tetragonal Pd$_4$S [P$\bar{4}$2$_1$c] by vdW-DF2 → average DOS within approximately ±0.4 eV of the Fermi level 0.562 states/eV per atom
CdZn2In2O6 [R3m], Au substituting for Zn (site 1 of 2), 1 in 8 by r2SCAN meta-GGA → substitutional energy 4.53 eV
rhombohedral La$_2$FeAlO$_6$ [R$\bar{3}$], (11$\bar{2}$0)-oriented surface, film 11.1 angstroms in thickness by HSEsol (remark: not the ground state) → maximum atom-resolved spin moment 4.008 μB
In3Sn [I4/mmm] by MACE-MPA-0 (machine-learned potential) → formation energy 0.01 eV/atom
monoclinic TiW$_2$ [C2/m], (100)-oriented surface, film 15.7 angstroms in thickness by GGA-PBE → mean NN distance 2.681 angstrom, slab thickness d between the centres of the outermost atoms 14.36 angstrom, minimum atomic pair distance r$_{min}$ 2.513 angstrom
CdHg4STe4 [Cm] by Stillinger-Weber (force field) → transverse acoustic velocity v$_T$ in polycrystalline form 1.454 km/s, Θ$_D$ (elastic) 153.6 K
chalcopyrite MgGeAs$_2$, (110)-oriented surface, film 8.4 angstroms in thickness by DFT-LDA → valence band maximum below the vacuum level 5.25 eV
MgAgAs-type LuAuSn, (110)-oriented surface, film 9.4 angstroms in thickness by r2SCAN meta-GGA → vacuum work function 3.99 eV
cubic Na$_3$SbSe$_3$ [P2$_1$3] by GGA-PBE → lattice parameter along the a axis 9.074 angstrom; vs experiment: a = 9.023 Å (single crystal, 123 K, single-crystal X-ray diffraction)
B2 CsI, (110)-oriented surface, film 16.5 angstroms in thickness by GGA-PBEsol → calculated E$_g$ 3.29 eV; vs experiment: bulk CsI (Pm-3m): band gap 6.4 eV (host lattice of activated phosphor)
Si3CGe2 [Imm2], (100) surface, 7.2 Å film by GGA-PBEsol → average DOS within approximately ±0.2 eV of the Fermi level 0.139 states/eV per atom
orthorhombic PbGeSSe [Pmn2$_1$], (010)-oriented surface, film 11.5 angstroms in thickness by GGA-PBEsol → valence band maximum below the vacuum level 3.62 eV
cubic Fe$_3$GeC [Pm$\bar{3}$m] by GGA-PBEsol → volume per atom 10.1 Å3/atom
rock-salt CaO [Fm-3m], (001) surface, 14.2 Å film by vdW-DF (remark: doubtful: it includes the strain energy of another functional's geometry) → surface energy σ 0.76 J/m²; vs experiment: CaO (Fm-3m): mean surface energy 1.31 J/m² (heat of solution)
trigonal MgSnN$_2$ [P3m1] by GGA-PBE → volume per atom 14.4 Å3/atom
ZnSr₂B₂O₆ [C2/m] by mBJ → calculated E$_g$ 5.81 eV